DFT results

Task: estimate the DFT (r2SCAN) result for Ga3Al2N3As2 (Cm).
Answer: lattice constant a 18.05 Å, lattice constant b 3.482 Å, lattice constant c 4.906 Å, density 5.079 g/cm³, mean distance to the nearest neighbour 2.042 Å and β of the conventional cell 105.1 °

Q: What does DFT (r2SCAN) give for LaAg4Al2 (I4/mmm)?
A: The lattice constant a is 7.028 Å, the lattice constant c is 5.464 Å, the density is 7.681 g/cm³, the mean distance to the nearest neighbour is 2.788 Å and the shortest distance between two atoms is 2.732 Å.

Task: estimate the DFT (r2SCAN) result for Ti5RuFe4 (P4/mmm).
Answer: lattice constant a 2.968 Å and lattice constant c 14.82 Å

Task: estimate the DFT (r2SCAN) result for Ge substituting for As (GeAs) (site 1 of 5) in ordered In0.25Al0.75As (P-4m2) (x_Ge = 12.5%).
Answer: lattice constant a 4.056 Å, lattice constant c 23.54 Å, mean distance from the doped site to its 4 nearest neighbours 2.650 Å and change in volume per atom 0.102 %

Q: What does DFT (PBEsol) give for Al substituting for Ge (AlGe) in dicobalt germanide (P4/nmm) (sublattice concentration 1/8)?
A: The lattice constant a is 3.491 Å, the lattice constant c is 5.833 Å, the mean distance from the doped site to its 9 nearest neighbours is 2.443 Å and the change in volume per atom is 0.113 %.

Task: estimate the DFT (r2SCAN) result for MnCuZn6 (P4/mmm).
Answer: lattice constant a 3.937 Å and lattice constant c 6.978 Å

Task: estimate the hybrid DFT (HSE06) result for NbGa11Se18 (P1).
Answer: lattice constant a 8.838 Å, lattice constant b 8.855 Å and lattice constant c 10.94 Å

Task: estimate the DFT (PBEsol) result for vanadium substituting for Nb in NbCo4Al (F-43m) (sublattice concentration 1/4).
Answer: lattice constant a 6.535 Å, mean distance from the doped site to its 16 nearest neighbours 2.707 Å and change in volume per atom -0.987 %

Q: What does hybrid DFT (HSE06) give for S substituting for N (site 1 of 4) in GeSiN2O (Pc) (1 in 16)?
A: The lattice constant a is 5.163 Å, the lattice constant b is 8.321 Å, the lattice constant c is 5.705 Å, the mean distance from the doped site to its 3 nearest neighbours is 2.315 Å and the change in volume per atom is 4.268 %.

Q: What does DFT (r2SCAN) give for RbKAuSb (P21/m)?
A: The lattice constant a is 6.395 Å, the lattice constant b is 6.729 Å and the lattice constant c is 7.000 Å.

Q: What does DFT (PBEsol) give for FeCo2Ga (P4/mmm)?
A: The lattice constant a is 3.941 Å and the lattice constant c is 2.893 Å.

Q: What does DFT (r2SCAN) give for Sn substituting for Ga (SnGa) (next to 1 Ga and 3 Ir) in Sc3IrGa3 (C2/m) (sublattice concentration 1/18)?
A: The lattice constant a is 10.13 Å, the lattice constant b is 4.036 Å, the lattice constant c is 13.70 Å, the mean distance from the doped site to its 4 nearest neighbours is 2.689 Å and the change in volume per atom is 1.098 %.

Q: What does DFT (r2SCAN) give for strontium iron niobate (Fm-3m) (remark: not the ground state)?
A: The lattice constant a is 7.953 Å.

Task: estimate the DFT (r2SCAN) result for IrAg2NiAl4 (Fmm2).
Answer: lattice constant a 6.077 Å, lattice constant b 6.067 Å, lattice constant c 12.34 Å, density 8.389 g/cm³, mean distance to the nearest neighbour 2.602 Å and mean distance from Ag to its 12 nearest neighbours 2.775 Å

Q: What does DFT (r2SCAN) give for Si substituting for Ga (SiGa) (site 2 of 4) in Ga4Al2P3Sb3 (P3m1) (sublattice concentration 1/12)?
A: The lattice constant a is 4.120 Å, the lattice constant c is 20.07 Å, the mean distance from the doped site to its 4 nearest neighbours is 2.489 Å and the change in volume per atom is 0.125 %.

Task: estimate the DFT (r2SCAN) result for Fe substituting for Ga (FeGa) (site 2 of 2) in Ga2Al3BN6 (R3) (sublattice concentration 1/8).
Answer: lattice constant a 5.279 Å, lattice constant c 14.71 Å, mean distance from the doped site to its 4 nearest neighbours 1.969 Å and change in volume per atom 0.132 %

Task: estimate the hybrid DFT (HSE06) result for bismuth oxytelluride (I4/mmm).
Answer: lattice constant a 3.968 Å and lattice constant c 12.75 Å
Experiment gives Bi2O2Te (I4/mmm) a = 3.98, c = 12.7 Å (tetragonal layered).

Task: estimate the hybrid DFT (HSE06) result for stannite-type silver zinc tin sulfide.
Answer: lattice constant a 5.516 Å and lattice constant c 12.22 Å
In experiments on it, a = 5.786, c = 10.829 Å (pirquitasite, stannite type).

Q: What does DFT (r2SCAN) give for Nb substituting for Hf (NbHf) (3-fold site) in Hf3C2Si (P63/mmc) (sublattice concentration 1/18)?
A: The lattice constant a is 3.284 Å, the lattice constant c is 18.52 Å, the mean distance from the doped site to its 3 nearest neighbours is 2.204 Å and the change in volume per atom is -0.692 %.

Q: What does hybrid DFT (HSE06) give for Ga5N2P2As (Imm2)?
A: The lattice constant a is 3.653 Å, the lattice constant b is 3.654 Å, the lattice constant c is 24.98 Å, the density is 5.114 g/cm³, the mean distance to the nearest neighbour is 2.188 Å and the shortest distance between two atoms is 2.034 Å.

Task: estimate the hybrid DFT (HSE06) result for Ag substituting for Cu (AgCu) in Cu2SiS3 (Cmc21) (sublattice concentration 1/12).
Answer: lattice constant a 6.467 Å, lattice constant b 11.07 Å, lattice constant c 6.084 Å, mean distance from the doped site to its 4 nearest neighbours 2.506 Å and change in volume per atom 1.647 %

Task: estimate the DFT (r2SCAN) result for LiBeAs (P63mc).
Answer: lattice constant a 3.854 Å and lattice constant c 6.244 Å

Q: What does DFT (r2SCAN) give for Rh substituting for Ir (RhIr) (13-fold site) in Ir3Si (I4/mcm) (sublattice concentration 1/24)?
A: The lattice constant a is 5.241 Å, the lattice constant c is 7.977 Å, the mean distance from the doped site to its 13 nearest neighbours is 2.732 Å and the change in volume per atom is -0.134 %.

Q: What does DFT (r2SCAN) give for HfMo2CrN4 (Pm)?
A: The lattice constant a is 5.072 Å, the lattice constant b is 2.937 Å and the lattice constant c is 11.00 Å.

Task: estimate the DFT (r2SCAN) result for In substituting for Zn (InZn) (5-fold site) in SrRh2Zn2 (Fmmm) (sublattice concentration 1/12).
Answer: lattice constant a 6.047 Å, lattice constant b 6.051 Å, lattice constant c 21.02 Å, mean distance from the doped site to its 5 nearest neighbours 2.668 Å and change in volume per atom 1.861 %

Q: What does DFT (r2SCAN) give for Mn substituting for Mo (site 1 of 3) in WMo7 (R-3m) (1 in 28)?
A: The lattice constant a is 8.907 Å, the lattice constant c is 10.91 Å, the mean distance from the doped site to its 8 nearest neighbours is 2.745 Å and the change in volume per atom is -0.386 %.

Task: estimate the DFT (r2SCAN) result for SrLaIr2Ga2 (P-3m1).
Answer: lattice constant a 4.282 Å, lattice constant c 8.688 Å, density 9.031 g/cm³, mean distance to the nearest neighbour 2.732 Å and shortest distance between two atoms 2.478 Å

Task: estimate the hybrid DFT (HSE06) result for Cl substituting for O (ClO) (site 1 of 3) in a sheet of SnI2O6F2 (sublattice concentration 1/18).
Answer: lattice constant a 5.612 Å, lattice constant b 6.360 Å, height between the outermost atoms 3.760 Å and change in area per atom 3.729 %

Task: estimate the DFT (r2SCAN) result for S substituting for O (site 2 of 3) in Na2ZnSi2O6 (Fdd2) (1 in 24).
Answer: lattice constant a 7.161 Å, lattice constant b 21.67 Å, lattice constant c 7.487 Å, mean distance from the doped site to its nearest neighbour 2.062 Å and change in volume per atom 3.334 %

Task: estimate the DFT (r2SCAN) result for CaLaRh4In2 (P-6m2).
Answer: lattice constant a 4.550 Å, lattice constant c 9.108 Å, density 8.340 g/cm³, mean distance to the nearest neighbour 2.757 Å and shortest distance between two atoms 2.671 Å

Q: What does r2SCAN+rVV10 give for Ta substituting for Cr (TaCr) in chromium pentafluoride (Pbcm) (sublattice concentration 1/4)?
A: The lattice constant a is 7.549 Å, the lattice constant b is 7.621 Å, the lattice constant c is 5.572 Å, the mean distance from the doped site to its 4 nearest neighbours is 1.853 Å and the change in volume per atom is 3.919 %.

Q: What does DFT (r2SCAN) give for Heusler ScCu2Ga (Fm-3m)?
A: The lattice constant a is 6.131 Å.
In experiments on it, a = 6.158 Å (diffraction).